Computed values

Formula  Space group  Case  Method  Remark  Result  expt.
GaIn<sub>2</sub>O<sub>8</sub>ScZn<sub>2</sub>  Pm  -  SevenNet-l3i5 (machine-learned potential)  -  incompressibility 146 GPa  -
RbSO2F  P21/m  -  PBEsol  -  calculated widest gap in the density of states around E<sub>F</sub> 4.114 eV; calculated ε(lowest unoccupied) − ε(highest occupied) 4.114 eV  -
ordered HfS<sub>0.5</sub>Se<sub>1.5</sub>  P3m1  P dopant on a S site (P<sub>S</sub>), 1 in 4  r²SCAN+D3(BJ)  doubtful  ΔE<sub>sub</sub> 2.71 eV  -
PtCuSn2  Pnnm  -  PET-OMat-S (machine-learned potential)  -  lowest Γ-point phonon frequency excluding acoustic modes (imaginary reported as negative) 45.29 cm^-1  -
BiSbTe<sub>3</sub>  R3m  free-standing 2D crystal, 2 layers  SCAN  -  CBM effective mass 0.09 m_0  -
layered LiNbO<sub>2</sub>(11-20)  -  5.7 Å film  r2SCAN  -  CBM depth below vacuum 2.58 eV  -
GeSb<sub>2</sub>Se<sub>4</sub>  R3m  -  AM05  doubtful: the gap is so narrow that the bands may be inverted  CBM effective mass 0.16 m_0  -
CoNiSi4  P4/nmm  (100) surface, 5.6 Å film  PBEsol  -  DOS near E<sub>F</sub> (about ±0.2 eV) 0.459 states/eV per atom  -
MoNbW  -  thin film exposing the (010) face, about 9 Å thick (on the ordered crystal's own axes), with Ta for the outermost Mo  PBEsol+SOC  -  workfunction 4.77 eV  -
SbVSe4  P2/m  sheet, 1 layer  PET-OMat-S (machine-learned potential)  doubtful: it includes the strain energy of another functional's geometry  formation energy from the elements -0.40 eV atom⁻¹  -
Al<sub>4</sub>OsRu  C2/m  -  PBEsol  -  mean atomic volume 13.7 A^3/atom  -
ordered InAs<sub>0.25</sub>P<sub>0.75</sub>  P-43m  -  GFN1-xTB (tight binding)  -  mean atomic volume 26.9 A^3/atom  -
OTi  P6<sub>3</sub>/mmc  -  GFN1-xTB (tight binding)  -  DOS near E<sub>F</sub> (about ±0.4 eV) 1.843 states/eV per atom  -
As<sub>4</sub>P  Cm  neutral antisite P on the As sublattice (P<sub>As</sub>) (site 8 of 8), 30-atom cell  PBE  -  DOS near E<sub>F</sub> (about ±0.4 eV) 0.128 states/eV per atom  -
AlAsTe<sub>2</sub>Zr<sub>2</sub>  P-4m2  Ge dopant on an As site (Ge<sub>As</sub>), 25% Ge  PBE+D3(BJ)  -  unit cell dimension a 3.825 Å; cell length c 8.652 Å; ⟨d⟩ from the doped site to its 8 NNs 2.782 Å; volumetric strain based on volume per atom -0.048 %  -
InAl4Sb5  R3m  (11-20) surface, 6.6 Å film  LDA  -  E<sub>vac</sub> − E<sub>VBM</sub> 5.02 eV  -
Al<sub>8</sub>S<sub>3</sub>SeTe<sub>4</sub>  -  neutral antisite Se on the Te sublattice (Se<sub>Te</sub>) (site 1 of 2) in a sheet, 32-atom cell, from the pure elements  LDA  doubtful: it includes the strain energy of another functional's geometry  energy of formation -0.87 eV  -
HNa  Fm-3m  -  PBEsol+D3  -  mean atomic volume 13.3 A^3/atom  volume = 14.53 Å³/atom (diffraction)
Al<sub>4</sub>As<sub>2</sub>GaInP<sub>4</sub>  C2  neutral Ga self-interstitial (Ga<sub>i</sub>), 48-atom cell  PBEsol  -  largest host-atom relaxation distance 0.152 Å  -
pyrochlore Lu2Zr2O7  Fd-3m  -  PBEsol  -  CBM effective mass 0.55 m_0  -
BrFNa<sub>2</sub>  P4/mmm  -  vdW-DF-cx  -  mean atomic volume 21.5 A^3/atom  -
ordered Mg<sub>0.5</sub>Zn<sub>0.5</sub>Br<sub>2</sub>  P2/m  free-standing 2D crystal, 1 layer  PET-MAD-S 1.6+D3(BJ) (machine-learned potential)  -  formation energy from the elements -1.48 eV atom⁻¹  -
BiSb<sub>3</sub>Se<sub>3</sub>Te<sub>3</sub>  -  neutral antisite Se on the Sb sublattice (Se<sub>Sb</sub>) (next to 3 Se) in a sheet, 20-atom cell  PBEsol+D3(BJ)  -  calculated widest gap in the density of states around E<sub>F</sub> 0.474 eV; calculated ε(lowest unoccupied) − ε(highest occupied) 0.000 eV  -
Al<sub>3</sub>Rh  Pm-3m  neutral Rh-site vacancy (V<sub>Rh</sub>), 32-atom cell  PBEsol  -  average outward movement of the atoms coordinating the defect site -0.007 Å; largest host-atom relaxation distance 0.024 Å  -
N<sub>3</sub>PW<sub>2</sub>  Cm  -  PBEsol  -  formation energy from the elements -0.33 eV atom⁻¹  -
KNaI2  R-3m  (11-20) surface, 9.4 Å film  HSE06  -  CBM depth below vacuum 1.82 eV  -
MoS<sub>2</sub>Se<sub>2</sub>W  P3m1  Bi dopant on a S site (Bi<sub>S</sub>) (next to 3 W), under +1.5% of biaxial strain in the (0001) plane, 1 in 8  PBE+D3(BJ)  doubtful: the moment doesn't fit the electron count, so bands are partly filled on this k-mesh  total spin moment m<sub>s</sub> of the cell 0.849 Bohr magnetons; largest single-site spin moment (m<sub>max</sub>) 0.097 Bohr magnetons  -
rhombohedral K2Sn2O3  R-3m  -  r2SCAN  -  calculated widest gap in the density of states around E<sub>F</sub> 1.342 eV; calculated ε(lowest unoccupied) − ε(highest occupied) 1.342 eV  -
kotulskite (PdTe)  P63/mmc  In substituting for Pd, 1 in 16  r2SCAN  -  unit cell dimension a 4.229 Å; cell length c 5.744 Å; ⟨d⟩ from the doped site to its 8 NNs 2.946 Å; volumetric strain based on volume per atom 2.271 %  -
zinc-blende GaSb(110)  F-43m  10.8 Å film  LAK  doubtful: it includes the strain energy of another functional's geometry  surface energy σ 0.55 J m⁻²  -
MgNbO<sub>6</sub>Ta(101)  P-42<sub>1</sub>m  8.4 Å film  WC  -  CBM depth below vacuum 4.74 eV  -
B<sub>4</sub>LuRu  Pbam  -  r2SCAN  -  DOS near E<sub>F</sub> (about ±0.4 eV) 0.180 states/eV per atom  -